r²SCAN run on monoclinic Ca2Rh3O7 (C2/m, monoclinic) (remark: the magnetic order is undecided) finished: maximum local moment m_max = 0.42 μB, magnetization = 0.09 T, abs((N_↑ − N_↓)/(N_↑ + N_↓)) at E_F = 100 %, lowest energy among non-FM spin configurations, referenced to FM = -1 meV per magnetic atom
r²SCAN run on MoMn3B4 (Pm) finished: maximum local moment m_max = 2.60 μB, magnetization = 1.17 T, abs((N_↑ − N_↓)/(N_↑ + N_↓)) at E_F = 11 %, lowest energy among non-FM spin configurations, referenced to FM = 79 meV per magnetic atom
r²SCAN run on rhombohedral YFeO3 (R3c, rhombohedral) finished: maximum local moment m_max = 3.76 μB, magnetization = 0.00 T, lowest energy among non-FM spin configurations, referenced to FM = -278.9 meV per magnetic atom; vs experimental value: YFeO3 (orthoferrite, Pnma): saturation magnetisation = 0.0105 T (single crystal)
r2SCAN+rVV10 run on orthorhombic CsCrBr2Cl (C2221, orthorhombic) finished: maximum local moment m_max = 3.46 μB, magnetization = 0.00 T, lowest energy among non-FM spin configurations, referenced to FM = -13 meV per magnetic atom
r²SCAN run on tetragonal Li3Mn3CN2 (P4/nmm, tetragonal) finished: maximum local moment m_max = 3.38 μB, magnetization = 0.00 T, abs((N_↑ − N_↓)/(N_↑ + N_↓)) at E_F = 0.0 %, lowest energy among non-FM spin configurations, referenced to FM = -397 meV per magnetic atom
r²SCAN run on tetragonal ThCo2Be2 (I4/mmm, tetragonal) finished: maximum local moment m_max = 0.65 μB, magnetization = 0.00 T, abs((N_↑ − N_↓)/(N_↑ + N_↓)) at E_F = 0.0 %, lowest energy among non-FM spin configurations, referenced to FM = -7 meV per magnetic atom
PBE run on tetragonal CrMnAs (P4/nmm, tetragonal) finished: maximum local moment m_max = 2.99 μB, magnetization = 0.00 T, abs((N_↑ − N_↓)/(N_↑ + N_↓)) at E_F = 0.0 %; vs experimental value: ordered moment = 3.14 μB (Cu2Sb type, for Mn, M(II) site, mainly Mn)
PBE run on orthorhombic LiGdO2 (Pnma, orthorhombic) finished: maximum local moment m_max = 6.77 μB, magnetization = 0.00 T, lowest energy among non-FM spin configurations, referenced to FM = -6 meV per magnetic atom
r2SCAN+U run on BiFeO3 (Ima2) finished: maximum local moment m_max = 3.89 μB, magnetization = 0.00 T, lowest energy among non-FM spin configurations, referenced to FM = -208 meV per magnetic atom; vs experimental value: BiFeO3 (R3c): saturation magnetisation = 0.0146 T (nanostructure, 300 K, weak ferromagnetism, nanocrystalline film, from hysteresis loop); BiFeO3 (R3c): ordered moment = 3.9 μB (for Fe, give or take 0.2, including the spin that spreads onto neighbouring oxygen, at 5 K, by inelastic neutron scattering, on a single crystal)
r2SCAN+U run on Li2FeW2O8 (P-1) finished: maximum local moment m_max = 3.42 μB, magnetization = 0.00 T, lowest energy among non-FM spin configurations, referenced to FM = -2 meV per magnetic atom
r²SCAN run on tetragonal Ti4Sb2N (I4/mmm, tetragonal) finished: maximum local moment m_max = 0.64 μB, magnetization = 0.00 T, abs((N_↑ − N_↓)/(N_↑ + N_↓)) at E_F = 0.0 %, lowest energy among non-FM spin configurations, referenced to FM = -23 meV per magnetic atom
r2SCAN+U run on monoclinic Tl3MoBr5 (C2/m, monoclinic) finished: maximum local moment m_max = 2.89 μB, magnetization = 0.00 T, lowest energy among non-FM spin configurations, referenced to FM = -44 meV per magnetic atom
PBE run on monoclinic VP2O7 (Cm, monoclinic) finished: maximum local moment m_max = 0.71 μB, magnetization = 0.00 T, lowest energy among non-FM spin configurations, referenced to FM = -13 meV per magnetic atom
PBEsol run on tetragonal Bi2CoFeO6 (P4mm, tetragonal) finished: maximum local moment m_max = 3.23 μB, magnetization = 0.09 T, lowest energy among non-FM spin configurations, referenced to FM = -350 meV per magnetic atom
r²SCAN run on triclinic Fe4(OH)3Br5 (P1, triclinic) (remark: the magnetic order is undecided) finished: maximum local moment m_max = 3.39 μB, magnetization = 0.35 T, lowest energy among non-FM spin configurations, referenced to FM = -2 meV per magnetic atom
r2SCAN+U+rVV10 run on monoclinic Fe2(OH)2F4·3H2O (C2, monoclinic) finished: maximum local moment m_max = 4.04 μB, magnetization = 0.00 T, lowest energy among non-FM spin configurations, referenced to FM = -57 meV per magnetic atom
PBE run on orthorhombic CsPd2F5 (Imma, orthorhombic) finished: maximum local moment m_max = 1.20 μB, magnetization = 0.00 T, lowest energy among non-FM spin configurations, referenced to FM = -36 meV per magnetic atom
r²SCAN run on ErMnC2 (Amm2) (remark: 4f moments left out) finished: maximum local moment m_max = 2.45 μB, magnetization = 0.58 T, abs((N_↑ − N_↓)/(N_↑ + N_↓)) at E_F = 26 %, lowest energy among non-FM spin configurations, referenced to FM = 19 meV per magnetic atom
r2SCAN+U run on KCoMn2O6 (Cm) (remark: the magnetic order is undecided) finished: maximum local moment m_max = 2.66 μB, magnetization = 0.52 T, lowest energy among non-FM spin configurations, referenced to FM = 0.0 meV per magnetic atom
r2SCAN+rVV10 run on orthorhombic GdTeCl (Pmmn, orthorhombic) finished: maximum local moment m_max = 6.96 μB, magnetization = 0.00 T, lowest energy among non-FM spin configurations, referenced to FM = -4 meV per magnetic atom
r²SCAN run on NdVO2N (Pna21) (remark: 4f moments left out) finished: maximum local moment m_max = 0.75 μB, magnetization = 0.00 T, lowest energy among non-FM spin configurations, referenced to FM = -11 meV per magnetic atom
r²SCAN run on tetragonal CeRhAs (I41md, tetragonal) finished: maximum local moment m_max = 0.80 μB, magnetization = 0.01 T, abs((N_↑ − N_↓)/(N_↑ + N_↓)) at E_F = 39 %, lowest energy among non-FM spin configurations, referenced to FM = -15 meV per magnetic atom
r2SCAN+rVV10 run on triclinic K3Ti3I14 (P-1, triclinic) (remark: the magnetic order is undecided) finished: maximum local moment m_max = 0.90 μB, magnetization = 0.01 T, lowest energy among non-FM spin configurations, referenced to FM = 0.0 meV per magnetic atom
r²SCAN run on monoclinic Zr3CoSi3 (C2/m, monoclinic) finished: maximum local moment m_max = 0.92 μB, magnetization = 0.00 T, abs((N_↑ − N_↓)/(N_↑ + N_↓)) at E_F = 0.0 %, lowest energy among non-FM spin configurations, referenced to FM = -13 meV per magnetic atom